Computed values

According to DFT (r2SCAN), NaPt<sub>7</sub>Zn<sub>4</sub> in No. 139 has a B<sub>0</sub> of 183 GPa.
According to a Pourbaix diagram (r2SCAN+rVV10, with tabulated energies of ions and oxides), tetragonal PbTiO<sub>3</sub> in No. 99 has a maximum percentage of non-O, non-H atoms lost to dissolution or gas evolution over pH 5 to 9 and potentials of 0.6 to 1 V of 50 %, a volume of O-bearing solid decomposition products relative to the original material where it is least stable (pH 5 to 9, 0.6 to 1 V) of 0.5, a max. ΔG<sub>pbx</sub> (pH 5 to 9, 0.6 to 1 V) of 0.03 eV/atom and a maximum log₁₀ solubility (mol/kg) for pH 5–9 and potentials from 0.6 to 1 V of -2.5.
At the DFT (r2SCAN) level, Ba<sub>4</sub>In<sub>2</sub>O<sub>5</sub>Cl<sub>4</sub> in No. 123 shows an O-p weight at the VB edge of 92 %.
At the DFT (r2SCAN) level, CsLiSO3·2H2O in Cm shows a density of 2.79 g/cm3, an E<sub>hull</sub> (compound itself excluded from the hull) of 44 meV per atom and a crystal binding energy relative to isolated atoms of 3.87 eV/atom.
At the PBEsol+DMFT at 600 K, paramagnetic level, MnInO<sub>3</sub> in No. 9 (double counting: following, kelvin: 600) shows a DMFT band gap in the paramagnetic phase of 1.3 eV, a largest screened local moment along one axis from paramagnetic DMFT of 3.9 μB and a largest DMFT instantaneous local moment m<sub>inst</sub> along the spin quantisation axis of 4.00 μB.
At the rev-vdW-DF2 level, SiS in No. 62 shows a density of 2.76 g/cm3, an E<sub>hull</sub> (compound itself excluded from the hull) of 213 meV per atom and a DOS at the Fermi level of 0.05 per eV per atom. As measured, SiS (phase not stated) has a density of 1.85 g/cm³.
At the DFT (r2SCAN) level, TiOF in No. 31 shows an E<sub>form</sub> of -3.3 eV/atom.
According to DFT (r2SCAN), BaLaMgScTe<sub>5</sub> in No. 36 has a V/N of 33 A^3/atom.
According to DFT (r2SCAN), NbPdP<sub>8</sub> in No. 163 has a B<sub>0</sub> of 124 GPa.
According to DFT (r2SCAN), Rb<sub>2</sub>CaSi<sub>4</sub> in No. 11 has a V/N of 30 A^3/atom.
According to r2SCAN+U, Co<sub>3</sub>TeO<sub>6</sub> in No. 146 has a V/N of 11 A^3/atom. Experiment gives Co3TeO6 (C2/c) a volume of 11.28 Å³/atom (292 K, diffraction).
At the PBEsol+DMFT at 600 K level, LiMnRuBr<sub>6</sub> in No. 149 (double counting: following, kelvin: 600) shows a magnetic-ion share of the DOS at whichever edge of that gap has the smaller share of 75 %.